At the PBEsol level, rock-salt hafnium nitride (Fm3̄m) shows a cell volume per atom of 11.4 Å^3/atom. Measurements on it find a volume of 11.53 Å³/atom (diffraction).
According to r²SCAN, silver subfluoride (Ag2F) (P-3m1) has a cell volume per atom of 14.8 Å^3/atom. Measurements on Ag2F (P-3m1) find a volume of 14.56 Å³/atom (diffraction).
According to rSCAN, cesium auride (CsAu) (Pm3̄m) (-1% isotropic strain within the (001) plane) has a cell volume per atom of 38.9 Å^3/atom. When unstrained CsAu (Pm-3m) is measured, the volume is 38.60 Å³/atom (293 K, diffraction).
At the SevenNet-l3i5+D3(BJ) (machine-learned potential) level, gallium antimonide (GaSb) (+1% strain applied along the [001] axis) shows a cell volume per atom of 27.6 Å^3/atom.
According to PBE, GaAlN₂ (gallium aluminum nitride) (R3̄m) has a cell volume per atom of 9.1 Å^3/atom.
At the PBEsol level, intermetallic NiAgIr₂ (P4/mmm) shows a cell volume per atom of 13.8 Å^3/atom.
According to PET-OMat-S+D3(BJ) (machine-learned potential), NiSi₃P₄ (I4̄2m) has a cell volume per atom of 17.0 Å^3/atom. Experiment gives NiSi3P4 (I-42m) a volume of 17.22 Å³/atom (diffraction).
According to PBEsol, intermetallic AuAlGa (R3̄m) (2/2 SL) has a cell volume per atom of 18.3 Å^3/atom.
At the PBEsol level, TaMoCAs (P3m1) shows a cell volume per atom of 13.3 Å^3/atom.
At the PBEsol level, akimotoite (MgSiO3) (R-3) (at 6 GPa) shows a cell volume per atom of 8.6 Å^3/atom. In the lab, MgSiO3 (R-3) at ambient pressure shows a volume of 8.75 Å³/atom (diffraction).
At the PBEsol level, beryllium sulfate (BeSO₄) (I4̄) (-1% isotropic strain within the (001) plane) shows a cell volume per atom of 11.7 Å^3/atom. Experimentally, unstrained BeSO4 (I-4) has a volume of 11.59 Å³/atom (diffraction).
At the GFN1-xTB (tight binding) level, α-Sn (Fd-3m) (+1% biaxial strain in the (001) plane) shows a cell volume per atom of 34.6 Å^3/atom. In the lab, unstrained Sn (Fd-3m) shows a volume of 34.19 Å³/atom (diffraction).
At the PBEsol+D3(BJ) level, zinc-blende BP (F-43m) (-4.5% biaxial strain in the (111) plane) shows a cell volume per atom of 10.4 Å^3/atom. Measurements on unstrained BP (F-43m) find a volume of 11.68 Å³/atom (diffraction).
According to WC, CsCl-type ruthenium aluminide (2.5 GPa) has a cell volume per atom of 13.2 Å^3/atom. When RuAl (Pm-3m) at ambient pressure is measured, the volume is 13.39 Å³/atom (diffraction).
At the PBEsol level, intermetallic AgAl (I4₁/amd) shows a cell volume per atom of 16.2 Å^3/atom. Experimentally, AgAl (R-3m) has a volume of 17.18 Å³/atom (diffraction).
At the optB88-vdW level, InAl₂N₃ (indium aluminum nitride) (I4̄m2) (-4.5% isotropic strain within the (001) plane) shows a cell volume per atom of 11.7 Å^3/atom.